Crystal, Symmetry, Case, Theory, Remark, Result, experiment
InSc3O6, "Cm, No. 8", -, vdW-DF2, -, formation enthalpy -3.29 eV per atom, -
t-zirconium oxide, -, -, CHGNet 0.3.0 (machine-learned potential), -, V/N 11.7 Å³ per atom, volume = 11.13 Å³/atom (diffraction)
Ge3Bi2Se3Te3, "C2/m, No. 12", -, SevenNet-l3i5 (machine-learned potential), -, bulk elastic modulus 43 GPa, -
stannic oxide, "C2/c, No. 15", -, HSE06@PBE, -, calculated energy band gap 2.75 eV, "SnO2 (P42/mnm): band gap = 3.6 eV (300 K, optical)"
FeCo4, "I4/mmm, No. 139", -, DFT (LDA), -, calculated energy band gap 0.00 eV, -
TaInB4, "Pmmm, No. 47", -, DFT (PBE), -, lowest optical-branch frequency at the BZ center (negative for an imaginary mode) 51.78 cm^-1, -
CdZnS2, "P-4m2, No. 115", -, PET-OMat-S (machine-learned potential), -, V/N 23.0 Å³ per atom, -
InGa2N3, R3, -, DFT (PBEsol), -, calculated energy band gap 0.82 eV, -
VMoSe3Te, "P3m1, No. 156", on the lattice of WMoSe3Te, rev-vdW-DF2, -, mean nearest-neighbor separation 2.552 angstrom; V-site bond length averaged over the 6 nearest neighbours 2.506 angstrom, -
SiGe, P63/mmc, -, PET-MAD-S 1.6 (machine-learned potential), -, GH 32.68 GPa; aggregate Young's modulus Y (VRH) 86.79 GPa; relative total energy (P-3m1 phase taken as zero) 470.4 meV atom⁻¹, -
Bi2O2Se, I4/mmm, -0.8% biaxial strain in the (001) plane, DFT (PBEsol), -, calculated energy band gap 0.54 eV, -
WMoO6, "Fm-3m, No. 225", -, DFT (PBE), doubtful: the gap is so narrow that the bands may be inverted, directionally averaged hole effective mass (harmonic mean) 1.725 m_0, -